formula	space group	case	functional	volume [Å³/atom]	experiment
Sr$_{4}$Pd$_{2}$Au	R$\bar{3}$m, #166	R-3m order with 50% unlike pairs	DFT (r2SCAN)	30.3	-
CoIn$_{2}$	Fddd, #70	-0.75% uniaxial strain along [001]	DFT (r2SCAN)	18.0	unstrained CoIn2 (Fddd): volume 18.46 Å³/atom (diffraction)
Ta$_{3}$VCo$_{2}$	Fmm2, #42	+1% uniaxial strain along [001]	MACE-MPA-0 (machine-learned potential)	15.0	-
cubic perovskite SrSiO$_{3}$	-	-1% biaxial strain in the (001) plane	DFT-PBEsol	9.7	unstrained SrSiO3 (C2/c): volume 14.87 Å³/atom (293 K, diffraction)
double perovskite Sr$_{2}$AlTaO$_{6}$	-	+1% uniaxial strain along [110]	DFT (r2SCAN)	11.9	-
SiO$_{2}$	Ia$\bar{3}$d, #230	-0.75% biaxial strain in the (111) plane	BKS (force field)	17.6	unstrained SiO2 (P3221): volume 12.54 Å³/atom (diffraction)
3R-GaSe	-	+1.5% uniaxial strain along [11-20]	SevenNet-l3i5+D3(BJ) (machine-learned potential)	24.7	unstrained GaSe (P63/mmc): volume 24.13 Å³/atom (diffraction)
TaAg5Zn4	P4/mmm	-	hybrid DFT (HSE06)	16.3	-
C$_{20}$H$_{8}$Cl$_{4}$N$_{2}$	P2$_{1}$/c, #14	at 3 GPa	rVV10	10.2	C20H8Cl4N2 (P21/c) at ambient pressure: volume 11.88 Å³/atom (150 K, diffraction)
Ca$_{2}$MgNi$_{4}$Al$_{3}$	P$\bar{4}$m2, #115	-	MACE-MPA-0 (machine-learned potential)	17.6	-
Pt$_{4}$Co$_{4}$Al	I4/mmm, #139	-	DFT (LDA)	12.6	-
BaSr$_{2}$Ti$_{3}$O$_{9}$	P4/mmm, #123	+2% biaxial strain in the (100) plane	LDA+U	12.3	-
WMo$_{3}$S$_{4}$Te$_{4}$	P$\bar{6}$m2, #187	-	SevenNet-0+D3(BJ) (machine-learned potential)	20.8	-
SnBiSe$_{3}$	R$\bar{3}$, #148	-0.8% biaxial strain in the (0001) plane	vdW-DF2	33.2	-
Sn$_{5}$Ge$_{10}$Pb	P3m1, #156	+1% biaxial strain in the (0001) plane	PET-OMat-S (machine-learned potential)	29.4	-
ReMo2S4Se2	Cm, no. 8	+1.5% biaxial strain in the (001) plane	r2SCAN+D3(BJ)	19.2	-